RbO3Br (R3m), (11-20) surface, 9.2 Å film
functional: r2SCAN
surface energy γ: 0.22 J m-2

monoclinic InGaAl₂ (Pm, #6)
functional: PBEsol
average nearest-neighbor distance around Ga (CN = 12): 3.073 Å
average nearest-neighbor distance around In (CN = 12): 3.043 Å

hexagonal gallium phosphide, (11-20) facet, d_slab = 7.8 Å
functional: MS2
VBM depth below vacuum: 5.80 eV
measured: GaP (F-43m): ionisation energy = 6.05 eV

LuInScAlO6 (R3)
functional: PBEsol
ρ: 6.628 g cm⁻³
avg. NN distance r_NN: 1.996 Å
length of lattice vector a: 5.340 Å
lattice parameter c: 13.93 Å
average nearest-neighbor distance around Lu (CN = 6): 2.224 Å
average nearest-neighbor distance around In (CN = 6): 2.188 Å

rhombohedral copper indium oxide (R3m, #160), (11-20) facet, d_slab = 5.2 Å
functional: PBE
remark: doubtful: the gap is so narrow that the bands may be crossed or inverted
computed direct band gap: 0.076 eV

cubic La₂Pt₂O₇ (Fd-3m, #227), bismuth substitutional on lanthanum (Bi_La), sublattice concentration 1/8
functional: HSE06@PBE
computed largest energy gap near the Fermi level: 2.099 eV
computed energy of the lowest unoccupied state relative to the highest occupied state: 2.099 eV

monoclinic magnesium metasilicate (C2/m, #12), aluminum substitutional on silicon (Al_Si), 25% Al-doped
functional: PBEsol
net spin magnetic moment per cell: 1 μ_B
largest local spin magnetic moment μ_spin: 0.399 μ_B

Ga2AlAs3 (P3m1), (11-20) surface, 4.0 Å film
functional: PBE+D3
VBM depth below vacuum: 5.38 eV

orthorhombic MnFe₂Ni₅ (Cmmm, #65), aluminum substitutional on iron (Al_Fe) (site 1 of 2), 12.5% Al-doped
functional: PBEsol
length of lattice vector a: 4.971 Å
cell parameter along the b axis: 6.969 Å
lattice parameter c: 5.009 Å
average distance from the dopant site to its 12 nearest neighbors: 2.500 Å
relative change in mean atomic volume: 0.396 %

trigonal InGa₃Te₂S₂ (P3m1, #156)
functional: PBE+D3(BJ)
length of lattice vector a: 3.927 Å
lattice parameter c: 16.24 Å

Nb6C2N (P312)
functional: optB88-vdW
computed energy gap: 0.00 eV

RbGeCl3 (P21/m), (100) surface, 10.9 Å film
functional: PBE+D3(BJ)
computed direct band gap: 3.834 eV
measured: bulk RbGeCl3 (P21/m): optical gap = 3.9 eV (powder, UV-visible absorption edge)

tetragonal YCoGa₅ (P4/mmm, #123), neutral cobalt self-interstitial (Coᵢ), vs. pure elements, 28 atoms/cell
functional: PBEsol
remark: doubtful: it includes the strain energy of another functional's geometry
E_form: 0.38 eV

Sc3Al2N5 (C2/m)
functional: PBE
remark: doubtful
CBM effective mass: 0.32 mₑ

trigonal copper aluminum ditelluride (P-3m1, #164), neutral tellurium-on-copper antisite defect (Te_Cu), vs. pure elements, 36 atoms/cell
functional: PBEsol
E_form: 1.17 eV

ZnTe (F-43m), neutral Te vacancy, 32-atom cell
functional: HSE06
computed largest energy gap near the Fermi level: 2.506 eV
computed energy of the lowest unoccupied state relative to the highest occupied state: 2.506 eV
measured: undoped ZnTe (cubic, F-43m): band gap = 2.25 eV (300 K)

cubic Mg₃Ag₂Te₄ (P-43m, #215), antimony substitutional on tellurium (Sb_Te), sublattice concentration 1/16
functional: PBEsol
computed largest energy gap near the Fermi level: 0.660 eV
computed energy of the lowest unoccupied state relative to the highest occupied state: 0.000 eV

trigonal Mn₉AgIr₂N₃ (P-3m1, #164)
functional: LDA
net magnetization: 1.65 μB/atom

rhombohedral BaAl₂TiO₆ (R-3, #148)
functional: PBE
ρ: 4.014 g cm⁻³
avg. NN distance r_NN: 1.985 Å
length of lattice vector a: 5.029 Å
average nearest-neighbor distance around Al (CN = 3): 1.894 Å

monoclinic Bi₂TeSe₂ (C2/m, #12), 2D form, 2-layer slab
functional: PBE+D4
VBM depth below vacuum: 5.33 eV

Cu (Fm-3m), (111) surface, 16.8 Å film
functional: SevenNet-0 (machine-learned potential)
surface energy γ: 1.29 J m-2
measured: Cu (fcc, Fm-3m): mean surface energy = 1.7 J/m²

orthorhombic TaWSi₄ (Cmmm, #65), (010) facet, d_slab = 16.0 Å
functional: optB86b-vdW
remark: doubtful: it includes the strain energy of another functional's geometry
surface energy γ: 2.48 J m-2

hexagonal TiWBSe (P-6m2, #187), neutral titanium vacancy (V_Ti), calculated in a cell of 32 atoms
functional: PBE+rVV10L
density of electronic states g(E) within roughly 0.4 eV on either side of the Fermi level: 0.367 states/eV per atom

thortveitite-type scandium disilicate, magnesium substitutional on scandium (Mg_Sc), 16.7% Mg-doped
functional: PBEsol
net spin magnetic moment per cell: 1 μ_B
largest local spin magnetic moment μ_spin: 0.199 μ_B

alpha-Sr₂VO₄ (I4/mmm, #139)
functional: MACE-MPA-0 (machine-learned potential)
volume: 13.7 Å^3/atom
measured: volume = 13.22 Å³/atom (diffraction)

cubic WCo₃ (Pm-3m, #221)
functional: revPBE
density of electronic states g(E) within roughly 0.2 eV on either side of the Fermi level: 0.970 states/eV per atom
average Fermi velocity: 2.047 10⁵ m/s
largest local spin magnetic moment μ_spin: 0.000 μ_B

orthorhombic tungsten diphosphide (Cmc2₁, #36), (010) facet, d_slab = 16.8 Å
functional: PBEsol
remark: doubtful: it includes the strain energy of another functional's geometry
surface energy γ: 1.70 J m-2

orthorhombic FeCo₂NiB₂ (Fmm2, #42), (110) facet, d_slab = 3.6 Å
functional: PET-OMat-S (machine-learned potential)
surface energy γ: 2.34 J m-2

yttrium phosphate, (100) slab, approximately 10 Å thick, with Se on the outermost O sites
functional: PBE0@PBE
VBM depth below vacuum: 5.55 eV

cubic silver oxide
functional: HSE06+D3(BJ)
computed energy gap: 1.20 eV
measured: band gap = 1.2 eV (approximate value)

PbCdSe2 (Pmn21), (100) surface, 6.1 Å film
functional: r2SCAN
VBM depth below vacuum: 5.06 eV

monoclinic MgCdI₄ (C2/m, #12), 2D form, 1-layer
functional: r2SCAN+D4
VBM depth below vacuum: 6.64 eV